With r2SCAN, we obtain for ThReB4 [Cmmm] a phonon-limited resistivity at 300 K of 23 μΩ cm.
Calculations on BiNi3Se6 [R-3] with r2SCAN yield a volume of 23 Å³ per atom.
With r2SCAN, we obtain for KBeB3N4 [P1] a magnetic moment of 0.0 μB per atom.
Calculations on Ag2GeS3 [Cmc2_1] with r2SCAN yield a mass of the electrons' large polaron of 0.193 mₑ, a mass of the holes' large polaron of 1.334 mₑ, a Fröhlich coupling α of the electrons of 0.41, a binding of the electrons' large polaron of 11.8 meV, a Fröhlich coupling α of the holes of 1.04 and a binding of the holes' large polaron of 30.6 meV.
With r2SCAN, we obtain for CaLuSe2 [I4_1/amd] a formation energy of -2.0 eV per atom.
With rev-vdW-DF2, we obtain for PbZrI6 [R3] a volume of 41 Å³ per atom.
With r2SCAN+rVV10, from the optical spectrum, we obtain for CsCl-type ThTe a plasma energy of the free electrons of 4.38 eV.
With r2SCAN with independent particles and HSE06's gap, we obtain for Tl2SiF6 [Fm-3m] (gap: HSE06, wavelength: 589, thickness: 500) an electronic permittivity by independent particles of 2.69.
With HSE06, we obtain for GaSe [R3m] a volume of 28 Å³ per atom. When GaSe (P63/mmc) is measured, the volume is 24.13 Å³/atom (diffraction).
With r2SCAN+rVV10, we obtain for SrAlSi [P-6m2] a magnetic moment of 0.0 μB per atom.
Calculations on Cs2Mo3O9(TeO3) [P6_3] with r2SCAN (remark: without LO-TO splitting) yield a highest zone-center phonon of 944 cm⁻¹.
With HSE06, we obtain for Cs2Se3 [Imm2] a calculated band gap of 1.8 eV.